First-principles data

At the PET-OMAD-S (machine-learned potential) level, Ga₄As₃Sb in I4̄2m, tetragonal shows an energy of formation of -0.25 eV/atom.
At the DFT-PBEsol level, WSiC2 in P3m1 (on the lattice of WAlC2) shows a calculated band gap of 0.00 eV.
At the vdW-DF-C09 level, GaAuLa in P6₃/mmc, hexagonal shows a volume of 22.9 Å³/atom.
Experimentally, Ge (Fd-3m) has a volume of 22.64 Å³/atom (298 K, diffraction). According to PET-OMAD-S (machine-learned potential), hexagonal-diamond Ge in P6₃/mmc, hexagonal has a volume of 22.8 Å³/atom.
At the LAK level, SiGe in Pmma, orthorhombic (-1.5% biaxial strain in the (001) plane, other dimensions held) shows an energy relative to the unstrained cell of 6.357 meV/atom and a mean in-plane stress, positive in tension of -3.155 GPa.
According to optB86b-vdW, CdBeSSe in P3m1, trigonal (-1.5% biaxial strain in the (0001) plane) has a hole mass (harmonic mean over directions) of 0.325 m_e, an energy relative to the unstrained cell of 3.420 meV/atom and a mean in-plane stress, positive in tension of -1.625 GPa.
In experiments on unstrained LiNO3 (G0_1 type, R-3c), a = 4.68, c = 15.23 Å. In experiments on unstrained LiNO3 (R-3c), the density is 2.38 g/cm³ (given as specific gravity). According to DFT-PBEsol, LiNO₃ in R3̄c, rhombohedral (+1.6% biaxial strain in the (0001) plane) has a lattice constant a of 4.763 Å, a lattice constant c of 14.78 Å, a density of 2.365 g/cm³, a mean distance to the nearest neighbour of 1.441 Å, a shortest distance from O to its first shell of neighbours of 1.261 Å and a longest distance from O to its first shell of neighbours of 1.261 Å.
According to GW (G0W0 from PBE), tetragonal BaO₂ in I4/mmm, tetragonal (+1.5% shear strain between [110] and [001]) has a calculated band gap of 3.93 eV.
In the lab, AlP (F-43m) at ambient pressure shows a = 5.463 Å (298 K). In the lab, AlP (cubic, F-43m) at ambient pressure shows a density of 2.4 g/cm³ (300 K). At the DFT-PBEsol level, zinc-blende AlP in F4̄3m, cubic (at 1.5 GPa) shows a lattice constant a of 5.437 Å, a density of 2.395 g/cm³, a mean distance to the nearest neighbour of 2.354 Å, a shortest distance from Al to its first shell of neighbours of 2.354 Å, a longest distance from Al to its first shell of neighbours of 2.354 Å and a change in volume of -1.652 %.
At the DFT-PBEsol level, MoHfN in P3m1, trigonal shows a density of 11.87 g/cm³, a mean distance to the nearest neighbour of 2.144 Å, a lattice constant a of 3.127 Å, a lattice constant c of 4.765 Å and a mean distance from the N site to its 6 nearest neighbours of 2.156 Å.
When Al0.5Ga0.5Sb (alloy, F-43m) is measured, the Knoop hardness is 3.29 GPa (polycrystal). At the PET-OMAD-S (machine-learned potential) level, AlGaSb₂ in P4̄m2, tetragonal shows an elastic constant C44 of 36.45 GPa, a Poisson's ratio (Hill average) of 0.257, a Vickers hardness (empirical estimate) of 4.203 GPa, a longitudinal speed of sound in a polycrystal of 4.170 km/s, a transverse speed of sound in a polycrystal of 2.384 km/s and an elastic Debye temperature of 257.2 K.
According to Stillinger-Weber (force field), hexagonal ZnS (+1.5% biaxial strain in the (0001) plane) has an energy relative to the unstrained cell of 2.498 meV/atom and a mean in-plane stress, positive in tension of 1.359 GPa.
As measured, AgGaTe2 (I-42d) has a band gap of 1.32 eV (chalcopyrite, 298 K, direct). At the HSE06@PBE level, AgGaTe2 in I-42d shows a calculated smallest direct gap of 1.111 eV.
When LiBr (Fm-3m) is measured, a = 5.49 Å (NaCl structure, x-ray diffraction) and the density is 3.46 g/cm³ (rock-salt). At the DFT-PBEsol level, rock-salt LiBr in Fm3̄m, cubic shows a lattice constant a of 5.410 Å, a density of 3.643 g/cm³, a mean distance to the nearest neighbour of 2.705 Å and a mean distance from Li to its 6 nearest neighbours of 2.705 Å.
According to DFT-PBEsol, Ga₄Sb₃P in P4̄3m, cubic has a Vickers hardness (empirical estimate) of 5.153 GPa, a longitudinal speed of sound in a polycrystal of 4.392 km/s, a transverse speed of sound in a polycrystal of 2.527 km/s and an elastic Debye temperature of 281.2 K.
As measured, Na3Sb (P63/mmc) has a volume of 29.48 Å³/atom (diffraction). According to PET-MAD-S 1.6 (machine-learned potential), Na3As-type Na₃Sb has a volume of 29.0 Å³/atom.